Calculated properties

Calculations on the CoB(100) surface [Pnma] (5.1 Å film) with DFT (LDA) yield a calculated electronic band gap of 0.00 eV. Experimentally, bulk CoB (Pnma) has a band gap of 0 eV (a metal, no gap).
Calculations on a thin film exposing the (001) face of LaSe (about 9 Å thick, with Lu for the outermost La) with BLYP yield a calculated electronic band gap of 0.00 eV.
With HSE06+D3(BJ), we obtain for a sheet of Bi3SbTe6 [Cm] (2 layers) a calculated electronic band gap of 0.79 eV.
Calculations on Rb₂TeBr₅Cl [I4mm] with DFT (LDA) yield a calculated electronic band gap of 1.64 eV.
With DFT-HSE06, we obtain for the YScN₂(110) surface [P4/mmm] (4.7 Å film) a calculated electronic band gap of 1.47 eV.
Calculations on the (0001) surface of hexagonal La2O3 [P-3m1] (18.1 Å film) with HSE06@PBE yield a calculated electronic band gap of 5.65 eV. In the lab, bulk La2O3 (P-3m1) shows a band gap of 5.4 eV.
Calculations on the In₂AlP₂Sb(100) surface [Imm2] (10.5 Å film) with PBEsol+D3(BJ) yield a calculated electronic band gap of 0.65 eV.
Calculations on Si₆Ge₂CSn₃ [Cm] with DFT-HSE06 yield a calculated electronic band gap of 0.00 eV.
With LAK, we obtain for white tin (Sn) a calculated electronic band gap of 0.00 eV. Measurements on it find a band gap of 0 eV (a metal, no gap).
With PBE+D3(BJ), we obtain for a freestanding sheet of SnSSe [C2/m] (2 layers) a calculated electronic band gap of 0.87 eV. When SnSSe (alloy, P-3m1) is measured, the band gap is 1.59 eV (nanostructure, diffuse reflectance).
With DFT-r2SCAN, we obtain for CdTe a calculated electronic band gap of 1.36 eV. In the lab, it shows a band gap of 1.45 eV (298 K).
Calculations on a sheet of In5GaSe6 with HSE03 yield a calculated electronic band gap of 2.01 eV.
Calculations on the TaWMoP₃(010) surface [Amm2] (4.9 Å film) with DFT-PBEsol yield a calculated electronic band gap of 0.00 eV.
Calculations on BaSrHfZrO6 [Pmmm] with DFT-PBE yield a calculated electronic band gap of 3.37 eV.
With HSE06@PBE, we obtain for CuAu-ordered Ga₂AsP a calculated electronic band gap of 1.57 eV. In the lab, Ga2AsP (alloy, F-43m) shows a band gap of 2.0 eV (300 K).
Calculations on Zn₂STe [P3m1] with r²SCAN+D3(BJ) yield a calculated electronic band gap of 0.76 eV. When ZnS0.5Te0.5 (alloy) is measured, the band gap is 2.36 eV.